Zr4GaAl3 [Pmmm] was studied in PBE, where its average volume per atom equals 19.2 Å³ per atom.

orthorhombic FeSeS [Pmn2<sub>1</sub>, No. 31] was studied in PBEsol, where its lattice constant a equals 3.447 Å, its b-axis length equals 4.557 Å, its c-axis lattice parameter equals 5.518 Å, its density equals 6.393 g cm⁻³, its mean nearest-neighbor separation equals 2.246 Å and its smallest interatomic separation equals 2.214 Å.

Within PBE, Zn<sub>Ge</sub> in orthorhombic ordered Sn<sub>0.5</sub>Ge<sub>0.5</sub> [Fmmm, No. 69] (under +3% of biaxial strain in the (001) plane, 6.25% Zn) (remark: doubtful) is found to have a mean density of states in a window of roughly ±0.4 eV centred on E<sub>F</sub> of 0.487 states/eV per atom.

In experiments on SiC (F-43m), the shear modulus is 192 GPa (zinc blende (3C, beta), quoted earlier experiment), the Young's modulus is 440 GPa (polycrystal, CVD, over 99.99% dense), the Poisson's ratio is 0.17 (3C, 298 K, isotropic aggregate average from single-crystal elastic constants) and the longitudinal speed of sound is 11.2 km/s (cubic). In experiments on SiC (P63mc), the transverse speed of sound is 7.64 km/s (ceramic, pressureless sintered Enhanced Hexoloy, residual porosity, density 3.156 g/cm3, ultrasonic). Within Tersoff (force field), 3C-carborundum is found to have a G<sub>H</sub> of 181.4 GPa, a VRH-averaged elastic modulus E of 428.6 GPa, a ΔE<sub>mix</sub> vs. Fd-3m C and Fd-3m Si of -338.4 meV per atom, a VRH Poisson's ratio of 0.181, a longitudinal sound speed in the polycrystalline material of 12.04 km/s and a polycrystalline transverse sound velocity of 7.511 km/s.

monoclinic ordered Mg<sub>0.6</sub>Zn<sub>0.4</sub>O [C2/m, No. 12] was studied in PBE (remark: doubtful), where its hole conductivity effective mass (directional harmonic mean) equals 0.996 m0.

Within PBEsol, orthorhombic HfZr<sub>2</sub>TiS<sub>8</sub> [C222, No. 21] is found to have a formation energy per atom of -1.39 eV per atom.

As measured, Bi (phase not stated) has a mean surface energy of 0.55 J/m² (523 K, approximate value). Within PET-MAD-S 1.6 (machine-learned potential), the (11-20) rhombohedral elemental bismuth surface [R-3m, No. 166] (9.2 Å film) is found to have a specific surface energy of 0.33 J/m^2.

Zn<sub>Ni</sub> in tetragonal dinickel boride [I4/mcm, No. 140] (1 in 16) was studied in PBE, where its lattice constant a equals 5.003 Å, its c-axis lattice parameter equals 4.277 Å, its average nearest-neighbor distance at the 15-coordinate dopant site equals 2.509 Å and its lattice volume change on a per-atom basis equals 1.414 %.

Within PET-MAD-S 1.6+D3(BJ) (machine-learned potential), the (100) surface of BaAl2Te4 [I422] (8.5 Å film) is found to have a specific surface energy of 0.29 J/m^2.

Within r2SCAN, the (010) orthorhombic W<sub>2</sub>MoGe<sub>2</sub>Si<sub>4</sub> surface [Imm2, No. 44] (4.9 Å film) is found to have a mean density of states in a window of roughly ±0.2 eV centred on E<sub>F</sub> of 0.427 states/eV per atom.

The (110) surface of vacancy-ordered double perovskite caesium hexachloroplumbate(IV) (15.3 Å film) was studied in PBE, where its specific surface energy equals 0.07 J/m^2.

Within PBEsol, neutral V<sub>Li</sub> (2-fold site) in α-trilithium nitride (32-atom cell) (remark: doubtful) is found to have a total spin moment per cell of 0.999 μB.

Within PBE, monoclinic MnCoBiSb<sub>3</sub> [Pm, No. 6] is found to have a mean density of states in a window of roughly ±0.4 eV centred on E<sub>F</sub> of 0.560 states/eV per atom, a spin polarization near the Fermi level of -27.48 % and a maximum spin magnetic moment on a single atom of 2.535 μB.

Neutral V<sub>Se</sub> (site 1 of 5) in trigonal Zn<sub>6</sub>SSe<sub>5</sub> [P3m1, No. 156] (48-atom cell) was studied in PBE0@PBE, where its computed occupied-unoccupied gap equals 2.845 eV.

the (010) orthorhombic Hg<sub>3</sub>Se<sub>2</sub>Te surface [Imm2, No. 44] (13.6 Å film) was studied in PBE+D3(BJ), where its electron affinity equals 4.89 eV.

Neutral V<sub>N</sub> (site 3 of 4) in monoclinic ordered Ga<sub>0.75</sub>Al<sub>0.25</sub>N [Cm, No. 8] (32-atom cell) was studied in PBEsol, where its average nearest-neighbor outward relaxation at the defect site equals -0.061 Å and its greatest distance moved by any host atom equals 0.118 Å.